At the r²SCAN+rVV10 level, CdVI4 (space group Cm, No. 8) shows a volume of 41 Å³/atom.

At the GGA-PBE level, strontium selenite (space group Pnma, No. 62) shows a volume of 16 Å³/atom. Measurements on SrSeO3 (P21/m) find a volume of 15.29 Å³/atom (295 K, diffraction).